Simulation summary

When Ta3NbMo2 (I4/mmm) (+1% biaxial strain in the (001) plane) is calculated with r2SCAN, the lattice constant a is 4.634 Å, the lattice constant c is 19.31 Å, the density is 13.26 g/cm³, the mean distance to the nearest neighbour is 2.810 Å, the shortest distance from Nb to its first shell of neighbours is 2.827 Å and the longest distance from Nb to its first shell of neighbours is 2.834 Å.
When Zr4PtCu (I422) is calculated with r2SCAN, the lattice constant a is 6.681 Å, the lattice constant c is 5.285 Å, the density is 8.778 g/cm³ and the mean distance to the nearest neighbour is 2.774 Å.
When Mg3Zn2Se2Te3 (Imm2) is calculated with PBEsol, the lattice constant a is 4.291 Å, the lattice constant b is 4.316 Å, the lattice constant c is 30.74 Å, the density is 4.343 g/cm³ and the mean distance to the nearest neighbour is 2.622 Å.
We ran r2SCAN on MgGa2Te4 (I422) (at a pressure of 4 GPa) and found that its lattice constant a is 7.637 Å, its lattice constant c is 6.511 Å, its density is 5.896 g/cm³ and its mean distance to the nearest neighbour is 2.696 Å.
When RbLiCrO4 (P6_3) is calculated with HSE06, the lattice constant a is 5.418 Å, the lattice constant c is 9.205 Å, the density is 2.957 g/cm³ and the mean distance to the nearest neighbour is 1.865 Å. As measured, it has a = 5.471, c = 9.14 Å (diffraction).
When Zr4SnSe10 (C2/m) is calculated with r2SCAN+D3(BJ), the lattice constant a is 33.00 Å, the lattice constant b is 3.791 Å, the lattice constant c is 6.193 Å, the density is 5.459 g/cm³, the mean distance to the nearest neighbour is 2.673 Å and the β of the conventional cell is 90.75 °.
We ran r2SCAN+rVV10 on molybdenum(VI) oxide (Cmcm) and found that its lattice constant a is 3.749 Å, its lattice constant b is 13.96 Å, its lattice constant c is 3.733 Å, its density is 4.893 g/cm³, its mean distance to the nearest neighbour is 1.793 Å and its shortest distance from O to its first shell of neighbours is 1.669 Å. Measurements on MoO3 (orthorhombic, Pnma) find a density of 4.69 g/cm³.
When TiMoReS6 (Cm) (+1.2% uniaxial deformation along [100]) is calculated with r2SCAN+D3(BJ), the lattice constant a is 15.44 Å, the lattice constant b is 3.190 Å, the lattice constant c is 7.056 Å, the density is 5.357 g/cm³, the mean distance to the nearest neighbour is 2.387 Å and the shortest distance from Mo to its first shell of neighbours is 2.393 Å.
When Nb3GeO6 (P6_322) is calculated with r2SCAN, the lattice constant a is 5.085 Å, the lattice constant c is 11.77 Å, the density is 5.635 g/cm³, the mean distance to the nearest neighbour is 2.120 Å, the shortest distance from O to its first shell of neighbours is 2.092 Å and the longest distance from O to its first shell of neighbours is 2.496 Å.
We ran PBEsol on BaEuAg2Cu2Ge4 (C222) (-1% uniaxial deformation along [001]) and found that its lattice constant a is 6.157 Å, its lattice constant b is 10.46 Å, its lattice constant c is 6.106 Å, its density is 7.794 g/cm³, its mean distance to the nearest neighbour is 2.685 Å and its shortest distance from Ge to its first shell of neighbours is 2.497 Å.
When Hf4Ru3Zn (P4/mmm) (at a pressure of 6 GPa) is calculated with r2SCAN, the lattice constant a is 3.205 Å, the lattice constant c is 12.88 Å, the density is 13.59 g/cm³, the mean distance to the nearest neighbour is 2.772 Å, the shortest distance from Ru to its first shell of neighbours is 2.764 Å and the longest distance from Ru to its first shell of neighbours is 2.783 Å.
We ran PBEsol on Mn2FePtNi4Pd4 (P1) and found that its lattice constant a is 5.257 Å, its lattice constant b is 5.272 Å, its lattice constant c is 6.393 Å, its density is 11.02 g/cm³ and its mean distance to the nearest neighbour is 2.555 Å.
We ran r2SCAN+D3(BJ) on CBr2Se4 (Pna2_1) (at a pressure of 1 GPa) and found that its lattice constant a is 20.56 Å, its lattice constant b is 4.020 Å, its lattice constant c is 8.577 Å, its density is 4.569 g/cm³, its mean distance to the nearest neighbour is 2.123 Å and its shortest distance from C to its first shell of neighbours is 1.833 Å. In the lab, CBr2Se4 (Pna21) shows a = 21.169, b = 4.176, c = 8.496 Å (diffraction, on the paper's own axes).
When Ti2CuAl (Pmmm) (-1.5% biaxial strain in the (001) plane) is calculated with r2SCAN, the lattice constant a is 2.827 Å, the lattice constant b is 3.883 Å, the lattice constant c is 10.75 Å, the density is 5.239 g/cm³, the mean distance to the nearest neighbour is 2.615 Å and the shortest distance from Al to its first shell of neighbours is 2.657 Å.
When Na3NpO4 (Fmmm) is calculated with PBEsol, the lattice constant a is 6.606 Å, the lattice constant b is 9.627 Å, the lattice constant c is 13.20 Å, the density is 5.854 g/cm³ and the mean distance to the nearest neighbour is 2.201 Å. Measurements on it find a = 6.673 Å (295 K, powder XRD, on the paper's own axes).
We ran PBEsol on Co3Pt4Cu5 (P3m1) (-0.75% uniaxial deformation along [11-20]) and found that its lattice constant a is 2.636 Å, its lattice constant c is 25.34 Å, its density is 13.95 g/cm³, its mean distance to the nearest neighbour is 2.514 Å, its shortest distance from Co to its first shell of neighbours is 2.382 Å and its longest distance from Co to its first shell of neighbours is 2.636 Å.